DFT results

At the r2SCAN level, ZrW3Al2C2 (space group P3m1) shows an incompressibility of 199 GPa. At the PBEsol level, RhAl3 (space group Pm-3m) shows an incompressibility of 147 GPa. According to PBEsol, alpha-Pd$_3$Nb has an incompressibility of 229 GPa. According to SevenNet-l3i5 (machine-learned potential), YGaN2 (space group P3m1) has an incompressibility of 124 GPa. At the PBEsol level, ordered In$_{0.5}$Sc$_{0.5}$N (space group R3m) shows an incompressibility of 142 GPa. According to PBEsol, Cu$_2$SrSe$_2$ (space group I4/mmm) has an incompressibility of 69 GPa. According to PET-MAD-S 1.6 (machine-learned potential), AuPd2InSn2 (space group P-3m1) has an incompressibility of 80 GPa. At the PBEsol level, CuPd$_2$Sb (space group P3m1) shows an incompressibility of 126 GPa. At the PBEsol level, marcasite-type FeSe$_2$ shows an incompressibility of 139 GPa. Experimentally, it has a bulk modulus of 121.6 GPa (marcasite-type orthorhombic, single crystal, 300 K, single-crystal X-ray microdiffraction in diamond anvil cell). According to PBEsol, InTi$_3$N$_4$ (space group Pm-3m) has an incompressibility of 259 GPa. At the PBEsol level, ordered Na$_{0.25}$Li$_{0.75}$Cl (space group Pm-3m) shows an incompressibility of 32 GPa. According to PET-OMAD-S (machine-learned potential), ZnO (space group F-43m) has an incompressibility of 143 GPa. Measurements on ZnO (P63mc) find a bulk modulus of 141.4 GPa. At the LDA level, ordered Sc$_{0.5}$Ga$_{0.5}$N (space group R-3m) shows an incompressibility of 245 GPa. At the PET-OMAD-S (machine-learned potential) level, ordered Cs$_{0.5}$Rb$_{0.5}$Br (space group P4/mmm) shows an incompressibility of 12 GPa. At the r2SCAN level, L12 Ir$_3$Zr shows an incompressibility of 290 GPa. According to PBEsol, antifluorite K$_2$Te (pressure: 1.5 GPa) has an incompressibility of 21 GPa. According to PET-OMAD-S (machine-learned potential), YAlO$_3$ (space group P3m1) has an incompressibility of 81 GPa. As measured, YAlO3 (GdFeO3-type perovskite, Pnma) has a bulk modulus of 192 GPa (isothermal, from high-pressure compression). At the PBEsol level, Al$_2$GaPAs$_2$ (space group I-4m2) shows an incompressibility of 76 GPa. At the LDA level, ordered Sc$_{0.5}$Al$_{0.5}$YN$_2$ (space group Cmmm) shows an incompressibility of 191 GPa. According to PBEsol, AlBNAs (space group R3m) (under uniaxial strain of -3% in the [0001] direction) has an incompressibility of 166 GPa. According to PBEsol, wurtzite InN (space group P63mc) has an incompressibility of 136 GPa. In experiments on InN (P63mc), the bulk modulus is 125 GPa (wurtzite, X-ray diffraction). At the PBEsol level, Au (space group Fm-3m) shows an incompressibility of 178 GPa. Measurements on it find a bulk modulus of 171 GPa (fcc, 298 K, from elastic constants). At the PET-OMAD-S (machine-learned potential) level, L12 SnPd$_3$ (space group Pm-3m) shows an incompressibility of 169 GPa. According to PET-OMAD-S (machine-learned potential), ilmenite-type MgGeO$_3$ (space group R-3) (pressure: 4 GPa) has an incompressibility of 192 GPa. As measured, MgGeO3 (R-3) has a bulk modulus of 180 GPa (single crystal, high-pressure single-crystal X-ray diffraction).